Crystal, Space group, Case, experimental value, Theory, Remark, Result
V4N2PAs, #187, -, -, HSE, -, energy of formation -0.88 eV per atom
ordered In0.4Al0.6As0.8Sb0.2, #8, -, -, LDA, doubtful: it includes the strain energy of another functional's geometry, energy of formation -0.30 eV per atom
BaSrCuO2Se, I4/mmm, +1.5% biaxial strain in the (001) plane, -, MS0, -, density of states within about 0.4 eV of the Fermi level 0.318 states/eV per atom
Au2InGaO4, P-6m2, -, -, HSE, -, computed smallest direct gap 2.584 eV
BeCd3Se2Te2, #5, -, -, TM, -, mean electron mass 0.12 electron masses
Mn7Pd, #229, -, -, PBEsol+DMFT, -, largest lasting moment of a d shell in the paramagnet 3.741 μB; largest instantaneous moment of a d shell 3.850 μB
Sr4MnPdO6, #12, -, -, optB86b-vdW, doubtful: it includes the strain energy of another functional's geometry, energy of mixing from Sr2MnO3 and Sr2PdO3 in the Immm structure -17.98 meV/atom
HgMg4SSe4, R3m, -, -, SOGGA, -, computed band gap 0.79 eV
palladium monosilicide (PdSi), #63, -, PdSi (Pnma): volume = 14.51 Å³/atom (diffraction), optB88-vdW, -, volume 15.9 Å³ per atom
fluorite-type lanthanum dihydride, #225, "+3% equibiaxial strain in (110), other strain components zero", -, HSE, -, "density of states within about 0.2 eV of the Fermi level 0.257 states/eV per atom; mean Fermi velocity 6.360 10⁵ m/s; energy relative to the unstrained cell 12.93 meV/atom; mean in-plane stress, positive in tension 4.333 GPa"
niobium diphosphide (NbP2), #12, (001)-plane biaxial strain: +1%, -, r²SCAN, without LO-TO splitting, top optical phonon 433 cm⁻¹
L12 NbRu3, -, (111)-plane biaxial strain: -1.6%, -, HSE, -, "density of states within about 0.2 eV of the Fermi level 0.857 states/eV per atom; mean Fermi velocity 6.207 10⁵ m/s; energy relative to the unstrained cell 15.23 meV/atom; mean in-plane stress, positive in tension -11.05 GPa"
lithium strontium orthosilicate (Li2SrSiO4), #121, -, -, PBEsol+D3, -, volume 10.9 Å³ per atom
RbMg4P2Sb, #123, -, -, WC, doubtful: it includes the strain energy of another functional's geometry, energy of formation -0.56 eV per atom
ScLiGa2, #166, same cell size and shape as ScCuGa2, -, r²SCAN, -, mean distance to the nearest neighbour 2.546 Å; mean distance from the Li site to its 6 nearest neighbours 2.428 Å
magnesium germanium nitride (MgGeN2), #166, "under uniaxial strain of +1% in the [11-20] direction, other dimensions fixed", -, PET-OMAD-S (machine-learned potential), -, "energy relative to the unstrained cell 1.338 meV/atom; uniaxial stress, positive in tension 4.416 GPa"
YCo2SiSb, #107, -, -, r²SCAN, -, density of states within about 0.2 eV of the Fermi level 0.483 states/eV per atom; spin polarisation near the Fermi level 3.31 %; largest spin moment on one atom 0.838 μB
SrCaAuP, #216, -, -, r²SCAN, -, lowest optical phonon at the zone centre (negative if imaginary) 79.23 cm⁻¹; mean lattice thermal conductivity at 300 K 1.218 W/(m K); mean lattice thermal conductivity at 300 K with a single isotope of each element 1.222 W/(m K)
HfZrTa2Ge2, I4mm, -, -, optB88-vdW, doubtful: it includes the strain energy of another functional's geometry, energy of formation -0.56 eV per atom
YAuCuSi2, I-4m2, -, -, GGA-PBEsol, -, resistivity at 300 K 12.3 μΩ cm
VFeRhPt, #47, uniaxially strained by +1% along [001], -, r²SCAN, doubtful, volume 13.7 Å³ per atom
VSn2I6, #12, -, -, r2SCAN+rVV10, without LO-TO splitting, top optical phonon 192 cm⁻¹
Cu2ZnSnSeTe3, #8, -, -, HSE, without LO-TO splitting, top optical phonon 213 cm⁻¹
In2HfN3, #164, -, -, GGA-PBEsol, without LO-TO splitting, top optical phonon 390 cm⁻¹
In5AlAs2Sb4, P3m1, -2% biaxial strain in the (0001) plane, -, B3PW91, -, computed smallest direct gap 0.441 eV
ordered Cs0.5K0.5ZnP, #164, -, -, mTASK, -, computed smallest direct gap 2.775 eV
NaH2SI, #51, -, -, HSE, -, volume 25.0 Å³ per atom
CsInBr2, C2/c, -, -, r²SCAN, -, lowest optical phonon at the zone centre (negative if imaginary) 23.80 cm⁻¹; mean electronic relative permittivity 3.453; long-wavelength refractive index (mean over directions) 1.858
AuInS2, #166, -, -, mTASK, -, computed band gap 2.02 eV
Sr2AgAuO4, #12, -, -, vdW-DF, -, computed smallest direct gap 1.350 eV
ScV2N2, #71, -, -, HSE, -, computed band gap 0.00 eV
SrGe2BrCl5, #8, -, -, SCAN+rVV10, -, hole mass (harmonic mean over directions) 1.461 m_e